Simulation summary

formula	symmetry	case	method	remark	result	observed
hafnium disulfide	-	2D sheet	LDA	-	CBM effective mass 0.42 m0	-
monoclinic Pd<sub>4</sub>CrTi	C2/m	-	AM05	not the ground state	near-Fermi-level density of states (DOS, window half-width ≈ 0.2 eV) 0.767 states/eV per atom; spin polarisation near the Fermi level 7.88 %; highest spin moment of any atom 2.564 Bohr magnetons	-
tetragonal GaZnCo<sub>2</sub>Ir<sub>2</sub>Ti<sub>2</sub>	P-4m2	-	PET-OMat-S (machine-learned potential)	-	C44 105.3 GPa; Poisson's ratio (Hill) 0.361; polycrystalline longitudinal elastic wave velocity v<sub>l</sub> 4.970 km s⁻¹; polycrystalline shear wave velocity 2.318 km s⁻¹; elastic Debye temperature θ<sub>D</sub> 326.0 K	-
orthorhombic carbon disulfide	Cmce	pressurized to 0.5 GPa	r2SCAN+D4	-	atomic volume 24.3 Å^3/atom	-
orthorhombic Mn<sub>2</sub>MgSSe<sub>2</sub>	Imm2	-	HSE06	not the ground state	elastic Debye temperature θ<sub>D</sub> 248.4 K	-
orthorhombic AlInSe<sub>3</sub>	Cmc2<sub>1</sub>	+3% (010) biaxial strain	HSE06+D3	-	lattice constant a 4.035 Å; unit cell dimension b 20.10 Å; c-axis lattice parameter 6.618 Å; crystallographic density D<sub>x</sub> 4.686 g/cm3; nearest-neighbor distance averaged over all atoms 2.468 Å; minimum first-shell distance around Al 2.387 Å	-
orthorhombic Sc<sub>4</sub>CaSrO<sub>8</sub>	Amm2	-	M06-SX	-	calculated smallest direct gap 5.101 eV	-
triclinic Sc<sub>4</sub>CSeS<sub>2</sub>	P-1	+2.4% (001) biaxial strain	PET-OMat-S (machine-learned potential)	-	strain-induced change in total energy 11.51 meV per atom; mean biaxial stress (tension positive) 4.282 GPa	-
CrPd5P	P4/mmm	-	PBEsol	-	calculated band gap E<sub>g</sub> 0.00 eV	-
cyclododecasulfur (sulfur)	-	+1.5% (001) biaxial strain	HSE06+D3(BJ)	-	calculated smallest direct gap 3.451 eV	-
wurtzite indium nitride	P6<sub>3</sub>mc	-	GFN1-xTB (tight binding)	without LO-TO splitting	highest Γ-point phonon frequency 432 cm⁻¹	InN (F-43m): highest zone-centre phonon = 457 cm⁻¹ (film, Raman scattering)
orthorhombic AlZnHf<sub>2</sub>	Pmmm	-	r2SCAN+SOC	-	atomic volume 18.1 Å^3/atom	-